r²SCAN run on NaScZn4As4 (space group P2/m) finished: lowest optical phonon at the zone centre (negative if imaginary) = 64.69 cm⁻¹
EAM (force field) run on Fe₃Co₂Ni (space group P4/mmm), under biaxial strain of +1% in the (100) plane, other dimensions fixed finished: energy relative to the unstrained cell = 2.420 meV/atom, mean in-plane stress, positive in tension = 3.336 GPa
PBE run on BaLaGaO₄ (space group I4mm), uniaxial strain ∥ [001]: +3% (remark: doubtful) finished: calculated band gap = 2.92 eV
PW91 run on Ag₃AuCu₂Sn₂ (space group Pm) finished: volume = 17.9 Å³/atom
LAK run on SiC (space group Cm) (remark: doubtful: it includes the strain energy of another functional's geometry) finished: formation energy = 0.42 eV/atom; vs measured: SiC (phase not stated): formation enthalpy = -15 kcal/mol, or -0.325 eV/atom (298 K)
LDA run on Ga₂BP₃ (space group Cc) finished: density = 4.111 g/cm³, mean distance to the nearest neighbour = 2.084 Å, lattice constant a = 6.212 Å, lattice constant b = 10.85 Å, lattice constant c = 6.154 Å, β of the conventional cell = 108.6 °
PET-OMat-S (machine-learned potential) run on Al₈BGe₅ (space group R-3m) finished: elastic constant C44 = 10.95 GPa, Poisson's ratio (Hill average) = 0.389, longitudinal speed of sound in a polycrystal = 4.889 km/s, transverse speed of sound in a polycrystal = 2.087 km/s, elastic Debye temperature = 255.4 K
PBE run on VSeTe, sheet, uniaxial Δa/a_0 = +1%, with a the shortest lattice vector finished: net magnetic moment = 0.33 μB/atom
rVV10 run on CsLiZnF₄ (space group P4/mmm) finished: calculated smallest direct gap = 4.807 eV
WC run on Li₂S (lithium sulphide) (space group Pn-3m) finished: mean electron effective mass = 0.39 m_e
PBE run on Ba₃Ca₃GaBiO₂ (space group P-4m2) finished: formation energy = -1.37 eV/atom
MACE-MPA-0+D3(BJ) (machine-learned potential) run on ordered Sn₀.₅Ge₀.₅O₂ (space group Pmn2₁), uniaxial strain ∥ [100]: +1% finished: energy relative to the unstrained cell = 0.922 meV/atom, uniaxial stress, positive in tension = 2.746 GPa
PET-OMAD-S (machine-learned potential) run on tetragonal perovskite lead titanium oxide, uniaxial strain ∥ [100]: +3% (remark: doubtful: the cells may differ in a second way, such as a distortion that only some of them made, so their differences needn't come from the stated change; without LO-TO splitting) finished: highest zone-center phonon frequency = 572 cm-1; vs measured: unstrained PbTiO3 (tetragonal perovskite, P4mm): highest zone-centre phonon = 626.8 cm⁻¹ (ceramic, 300 K, unpolarised Raman)
HSE03 run on In3GaN4 (space group Pc) finished: calculated band gap = 0.89 eV
PBEsol run on fergusonite yttrium niobate (space group C2/c), uniaxial strain ∥ [001]: +1.5% (remark: doubtful) finished: mean electron effective mass = 1.36 m_e
MEAM (force field) run on MnFeCo6 (space group Fm-3m) finished: longitudinal speed of sound in a polycrystal = 5.993 km/s, transverse speed of sound in a polycrystal = 3.045 km/s, elastic Debye temperature = 453.4 K
PBE run on ordered Sn₀.₂₅Ge₀.₃₇₅Si₀.₃₇₅ (space group Pm) finished: volume = 25.3 Å³/atom
PBEsol run on ordered CoGe₀.₂₅Si₀.₇₅ (space group R3) finished: volume = 11.0 Å³/atom
GW (G0W0 from PBEsol) run on Sc₂Ge₂Se₅ (space group P-3m1) finished: calculated smallest direct gap = 1.070 eV
revPBE run on B2 ErZn (space group Pm-3m) finished: largest spin moment on one atom = 2.404 μB
PBE run on Ag₃Cu₂NiIn₂ (space group Amm2) finished: volume = 16.7 Å³/atom
HSE06 run on ordered Sc₀.₇₅Al₀.₂₅N (space group P4/mmm) finished: calculated band gap = 1.08 eV
PBEsol run on arsenopyrite-type cobalt diantimonide, under biaxial strain of +1% in the (001) plane finished: density of states within about 0.4 eV of the Fermi level = 0.284 states/eV per atom, energy relative to the unstrained cell = 2.904 meV/atom, mean in-plane stress, positive in tension = 2.427 GPa
GFN1-xTB (tight binding) run on AlB₃P₄ (space group Imm2) finished: volume = 18.8 Å³/atom
r²SCAN run on Sr₃Nb₂S₇ (space group C2/m) (remark: doubtful) finished: density of states within about 0.4 eV of the Fermi level = 0.268 states/eV per atom
PBE run on β-germanium monotelluride finished: volume = 27.2 Å³/atom; vs measured: volume = 26.81 Å³/atom (diffraction)
PET-OMat-S (machine-learned potential) run on DyY (space group P-6m2), +0.8% uniaxial strain along [0001] finished: volume = 32.5 Å³/atom
r2SCAN+D3(BJ) run on Li2O (space group Fm-3m), +3.6% biaxial strain in the (001) plane, other dimensions held (remark: doubtful; without LO-TO splitting) finished: highest zone-center phonon frequency = 551 cm-1; vs measured: unstrained Li2O (antifluorite, Fm-3m): highest zone-centre phonon = 520 cm⁻¹ (powder, Raman spectroscopy)
PET-MAD-S 1.6 (machine-learned potential) run on HfNbN₂ (space group P-6m2) finished: volume = 11.1 Å³/atom
GW (G0W0 from PBE) run on ordered Si₀.₅Ge₀.₅ (space group Imm2) finished: calculated smallest direct gap = 1.607 eV
PBE run on Ba₃ZrSn₂O₉ (space group P4/mmm) finished: volume = 14.8 Å³/atom
PBEsol run on L12 Ni₃Fe finished: lattice constant a = 3.488 Å, density = 9.077 g/cm³, mean distance to the nearest neighbour = 2.466 Å; vs measured: a = 3.552 Å (Cu3Au (L1_2) type, ordered state)